Computed values

According to SG4, Ta replacing Nb (site 2 of 2) in Nb3SnS6 in P6_322 (1 of 12 replaced) (remark: doubtful: it includes the strain energy of another functional's geometry) has a substitution energy of 0.13 eV.
According to HSE06, the (10-10) Mg3Y4Bi surface in R-3m (d_slab = 7.7 Å) (remark: doubtful: it includes the strain energy of another functional's geometry) has a surface energy of 1.01 J/m2.
According to r²SCAN, Zr substituting for Ta in TaCo2Cu in P4/mmm (1 in 8) has a substitution energy of -0.23 eV.
According to r²SCAN, Ge replacing Cu in Pt2CuAl in P4/mmm (1 of 8 replaced) has a substitution energy of 0.62 eV.
At the PBEsol level, the (110) TiFe3Al2 surface in P4/mmm (d_slab = 12.2 Å) shows a mean distance to the nearest neighbour of 2.447 Å, a distance between the film's outermost nuclei of 10.68 Å and a shortest distance between two atoms of 2.396 Å.
At the HSE06 level, the (100) Sr2ScO3F surface in P4/nmm (d_slab = 4.0 Å) shows a theoretical band gap of 4.42 eV. Measurements on bulk Sr2ScO3F (K2MgF4-type layered perovskite, I4/mmm) find a band gap of 5.38 eV (powder, diffuse reflectance spectroscopy).
At the BLYP level, the (010) surface of LaO2 in Immm (13.2 Å film) (remark: doubtful: it includes the strain energy of another functional's geometry) shows a surface energy of 0.52 J/m2.
According to HISS, 4H-AgI in P63mc has a theoretical band gap of 3.04 eV. When AgI (wurtzite, P63mc) is measured, the band gap is 2.8 eV (300 K).
At the LDA level, the (010) Ca3Ga2Ge4 surface in C2/m (d_slab = 8.2 Å) (remark: doubtful: the cells may differ in a second way, such as a distortion that only some of them made, so their differences needn't come from the stated change) shows a density of states within about 0.2 eV of the Fermi level of 0.308 states/eV per atom.
At the HSE06 level, MgCu2SiSe4 in I-42m shows a theoretical widest gap near the Fermi level of 2.031 eV and a theoretical gap between filled and empty levels of 2.031 eV.
At the PBEsol level, neutral antisite Au on the In sublattice in Ca3Au4Zn2In2 in P-3m1 (33-atom supercell, referenced to the pure elements) shows a formation energy of 0.46 eV.
At the HSE06 level, In substituting for Ti (7-fold site) in Ti3B4 in C2/m (1 in 15) shows a substitution energy of 3.96 eV.
At the BEEF-vdW level, the (10-10) surface of NiAs-type MgSe in P63/mmc (10.0 Å film) shows an ionization energy of 6.33 eV.
According to r²SCAN, Ba2Mg6Sn3 in P-62m has a density of states within about 0.4 eV of the Fermi level of 0.337 states/eV per atom.
According to WC, NaLiMgZrSe4 in P2/m has a theoretical band gap of 0.49 eV.
According to r²SCAN, Ti replacing Al (site 1 of 2) in D022 TaAl3 (1 of 27 replaced) has a density of states within about 0.4 eV of the Fermi level of 0.218 states/eV per atom.
At the r²SCAN level, Sr8ZnAg in Cmmm shows a bulk modulus of 16 GPa.
At the r²SCAN level, Ta at a substitutional site in rhombohedral Bi in R-3m (1 of 32 replaced) (remark: doubtful) shows a density of states within about 0.4 eV of the Fermi level of 0.374 states/eV per atom.
At the HSE06 level, a neutral vacancy on the Ba sublattice (13-fold site) in Ba2SrMg in P4mm (32-atom supercell) shows a density of states within about 0.4 eV of the Fermi level of 1.140 states/eV per atom.
At the HSE06 level, Ba2ZnAl7 in P-4m2 shows a density of states within about 0.4 eV of the Fermi level of 0.246 states/eV per atom.
According to rSCAN, a neutral vacancy on the Pt sublattice (site 4 of 4) in Ti2Pt9In in P4/mmm (24-atom supercell) has a density of states within about 0.4 eV of the Fermi level of 0.416 states/eV per atom.
According to r²SCAN+SOC, the (010) Pd13Si2 surface in P-1 (d_slab = 12.0 Å) (remark: doubtful: it includes the strain energy of another functional's geometry) has a surface energy of 1.62 J/m2.
According to PET-OMat-S (machine-learned potential), SnGe6S5Te2 in Imm2 has a highest zone-centre vibration of the computed cell of 266.8 cm⁻¹.
At the vdW-DF-cx level, Ir replacing Co in CoSi4 in P3_121 (1 of 6 replaced) shows a density of states within about 0.4 eV of the Fermi level of 0.228 states/eV per atom.